Calculated properties

Task: estimate the r2SCAN meta-GGA result for the neutral O vacancy (next to 1 Li and 1 Ta) in trigonal lithium barium tantalum oxide LiBa₃Ta₂O₉ (P-3m1, trigonal) (30-atom supercell, referenced to the pure elements).
Answer: formation energy -0.36 eV

Task: estimate the HISS result for the (001) surface of Ta2Rh2In (I4/mmm) (8.4 Å film).
Answer: density of states within about 0.2 eV of the Fermi level 0.803 states/eV per atom

Task: estimate the r2SCAN meta-GGA result for monoclinic Y-Pd-Au-Al compound Y₂PdAuAl₄ (Pm, monoclinic).
Answer: volume 19.1 Å³ per atom

Task: estimate the r2SCAN meta-GGA result for the (101) tetragonal Sn₄SbAs₂ surface (I-42m, tetragonal) (slab thickness = 10.5 Å).
Answer: mean distance to the nearest neighbour 2.723 Å, distance between the film's outermost nuclei 9.428 Å and shortest distance between two atoms 2.648 Å

Q: What does r2SCAN+SOC give for the (010) orthorhombic barium platinum silicide Ba₂PtSi surface (Amm2, orthorhombic) (slab thickness = 10.1 Å) (remark: doubtful: it includes the strain energy of another functional's geometry)?
A: The surface energy is 0.64 J/m².

Q: What does HSE06 hybrid DFT give for a substitutional Ir impurity at the Sr site in antiferrodistortive SrTiO₃ (substitution level 1/8)?
A: The calculated widest gap near the Fermi level is 2.425 eV, the calculated gap between filled and empty levels is 2.425 eV, the net spin moment of the cell is 3 μB and the largest spin moment on one atom is 2.222 μB.
When undoped SrTiO3 (perovskite, I4/mcm) is measured, the band gap is 3.22 eV (single crystal, 8 K, photoluminescence).

Q: What does HSE06 hybrid DFT give for tetragonal yttrium silver sulfide YAgS₂ (P-42₁m, tetragonal)?
A: The lattice constant a is 6.546 Å, the lattice constant c is 4.093 Å, the density is 4.940 g/cm³, the mean distance to the nearest neighbour is 2.635 Å and the shortest distance between two atoms is 2.596 Å.

Q: What does GGA-PBEsol give for a film with its surfaces parallel to the (110) planes of Ca-Y-Zn compound Ca₂YZn₃ (approx. thickness 8 Å, Ba instead of the outermost Ca)?
A: The work function is 2.72 eV.

Task: estimate the HSE12s result for the (11-20) surface of CsReCl6 (R-3) (9.3 Å film) (remark: doubtful: this k-mesh is coarse for a metal).
Answer: electron affinity 6.31 eV

Q: What does GGA-PBEsol give for MnFePd2Ni4 (Pm)?
A: The formation energy is -0.07 eV per atom.

Q: What does PET-MAD-S 1.6 (machine-learned potential) give for Au4InSb (F-43m)?
A: The formation energy is 0.06 eV per atom.

Task: estimate the HSE06 hybrid DFT result for a substitutional Bi impurity at the Sn site (site 4 of 6) in trigonal Au-Cu-In-Sn compound AuCuInSn₃ (P3m1, trigonal) (substitution level 1/18).
Answer: substitution energy 0.16 eV

Q: What does PBEsol+SOC give for tetragonal Fe-Ni compound FeNi₄ (I4/m, tetragonal)?
A: The density of states within about 0.4 eV of the Fermi level is 1.176 states/eV per atom, the largest spin moment on one atom is 2.728 μB and the largest orbital moment on one atom, in size is 0.053 μB.

Q: What does r2SCAN+D3(BJ) give for a substitutional B impurity at the Zn site (site 2 of 2) in orthorhombic cadmium zinc telluride CdZn₂Te₃ (C222₁, orthorhombic) (substitution level 1/8)?
A: The substitution energy is 3.65 eV.

Task: estimate the GGA-PBEsol result for the (001) orthorhombic Fe-Pd-Cu compound FePd₃Cu surface (Cmcm, orthorhombic) (slab thickness = 5.8 Å).
Answer: density of states within about 0.2 eV of the Fermi level 0.803 states/eV per atom, spin polarisation near the Fermi level -65.38 % and largest spin moment on one atom 3.358 μB

Task: estimate the r2SCAN meta-GGA result for a neutral Cd vacancy in ThCdNAs (R-3m) (32-atom cell, from the pure elements).
Answer: formation energy 1.57 eV